First-principles data

| crystal | space group | case | method | result | measured |
|---|---|---|---|---|---|
| Pd | - | - | DFT-PBEsol | isotropically averaged Drude plasma energy 7.463 eV; bulk resistivity × MFP, directional mean 4.081 10⁻¹⁶ Ω m² | plasma energy = 6.5 eV (crystalline, Drude fit) |
| Pb | Fm-3m | - | DFT (LDA) | isotropically averaged Drude plasma energy 8.850 eV; bulk resistivity × MFP, directional mean 8.569 10⁻¹⁶ Ω m² | plasma energy = 7.36 eV (from a Drude fit to permittivity) |
| Au | Fm-3m | - | r²SCAN+rVV10 | isotropically averaged Drude plasma energy 9.152 eV; bulk resistivity × MFP, directional mean 8.477 10⁻¹⁶ Ω m² | plasma energy = 8.7 eV |
| Ag | - | - | DFT (LDA) | isotropically averaged Drude plasma energy 9.206 eV; bulk resistivity × MFP, directional mean 8.355 10⁻¹⁶ Ω m² | plasma energy = 9.2 eV (Drude plasma energy) |
| Pt | Fm-3m | - | TPSS | isotropically averaged Drude plasma energy 8.661 eV; bulk resistivity × MFP, directional mean 3.583 10⁻¹⁶ Ω m² | plasma energy = 5.15 eV (fcc, optical) |
| α-Ti | - | - | TPSS | isotropically averaged Drude plasma energy 3.958 eV; ω$_{p}$ (basal plane) 3.884 eV; Drude plasma energy ħω_p along the c axis 4.103 eV; bulk resistivity × MFP, directional mean 11.44 10⁻¹⁶ Ω m²; in-plane ρ$_{0}$ × λ (⊥ c) 12.70 10⁻¹⁶ Ω m²; ρ$_{0}$ × λ (∥ c) 9.546 10⁻¹⁶ Ω m² | plasma energy = 2.52 eV (Drude fit by eye to infrared optical constants) |
| RhCu | R-3m | superlattice, 1/1 stacking | WC | isotropically averaged Drude plasma energy 7.042 eV; ω$_{p}$ (basal plane) 7.509 eV; Drude plasma energy ħω_p along the c axis 6.001 eV; bulk resistivity × MFP, directional mean 4.981 10⁻¹⁶ Ω m²; in-plane ρ$_{0}$ × λ (⊥ c) 4.806 10⁻¹⁶ Ω m²; ρ$_{0}$ × λ (∥ c) 5.374 10⁻¹⁶ Ω m² | - |